1. TaNb2VO10 (space group Pm): HSE06 calculated smallest valence-to-conduction band gap at the same k-point 3.266 eV
2. LaAgO2 (lanthanum silver oxide) (space group R-3m, No. 166): r2SCAN+D3(BJ) calculated smallest valence-to-conduction band gap at the same k-point 3.434 eV
3. titania (TiO2) (space group P6222, No. 180), -1% biaxial strain in the (10-10) plane: PBE calculated smallest valence-to-conduction band gap at the same k-point 3.445 eV [measured: unstrained TiO2 (anatase, I41/amd): smallest direct gap = 3.98 eV (experiment quoted from earlier work)]
4. Ba2Sr2MoRuO8 (space group Amm2), +2% biaxial strain in the (001) plane: HSE06 calculated smallest valence-to-conduction band gap at the same k-point 1.022 eV